Calculated properties

Calculations on AgBiCrMoO8 in I-4, No. 82 (-3% isotropic strain within the (110) plane) with CHGNet 0.3.0 (machine-learned potential) yield a strain energy of 6.652 meV/atom and an average in-plane stress (σ_xx + σ_yy)/2 (tensile > 0) of -2.619 GPa.

With SevenNet-0 (machine-learned potential), we obtain for GaHf2LiO6 in P4/mmm, No. 123 a frequency of the lowest Γ-point optical mode (negative values denote imaginary frequencies) of -268.5 cm^-1.

With r2SCAN meta-GGA, we obtain for Al2As4Ga3Sb in R3m, No. 160 (+1.6% isotropic strain within the (0001) plane) a calculated energy band gap of 0.32 eV.

With GGA-PBEsol, we obtain for ordered Ge0.5Si0.5C in P3m1, No. 156 (+2% biaxial (0001) strain at constant perpendicular cell length) an avg. NN distance r_NN of 1.933 angstrom, a shortest Ge–neighbor distance in the first coordination shell of 1.973 angstrom and a distance from Ge to its farthest first-shell neighbor of 2.005 angstrom.

Calculations on Cl4CuIn in P2/m, No. 10 with optB88-vdW (remark: doubtful: it includes the strain energy of another functional's geometry) yield a heat of formation of -1.03 eV/atom.

Calculations on CoFe in Pm-3m, No. 221 with GGA-PBE yield a total magnetic moment per atom of 2.22 Bohr magnetons per atom. In the lab, it shows a saturation moment per atom of 2.5 μB (ordered CsCl type, 298 K, atomically ordered, approximate value).

Calculations on N2TaTi in P-3m1, No. 164 with r2SCAN meta-GGA yield an average DOS within approximately ±0.2 eV of the Fermi level of 0.556 states/eV per atom and a Fermi-surface average of v_F of 3.456 10⁵ m/s.

Calculations on 1T-Se2Sn in P-3m1, No. 164 with rev-vdW-DF2 yield a mean atomic volume of 26.9 Å³ per atom. In the lab, it shows a volume of 25.64 Å³/atom (diffraction).

Calculations on Si3V in Pm-3n, No. 223 with r2SCAN meta-GGA yield a total magnetic moment per atom of 0.35 Bohr magnetons per atom.

Calculations on Cu3AsS4 in Pmn21 (-1.5% biaxial strain in the (001) plane) with GGA-PBEsol yield a lattice parameter a of 7.223 angstrom, a b lattice parameter of 6.267 angstrom, a unit cell dimension c of 6.145 angstrom, a D_calc of 4.702 g cm⁻³, an avg. NN distance r_NN of 2.234 angstrom and a shortest Cu–neighbor distance in the first coordination shell of 2.232 angstrom. As measured, Cu3AsS4 (Pmn21) has a = 7.413, b = 6.44, c = 6.158 Å (diffraction, on the paper's own axes). As measured, unstrained Cu3AsS4 (enargite, Pmn21) has a density of 4.37 g/cm³.

Calculations on CaFe2O4 in Cmcm, No. 63 (+1% strain applied along the [001] axis) with GGA-PBEsol yield a distance from O to its farthest first-shell neighbor of 2.084 angstrom and a mean lateral strain ε_lat of -0.213 %.

With PET-OMat-S (machine-learned potential), we obtain for Ti4N4SO in Cm a mean atomic volume of 17.0 Å³ per atom.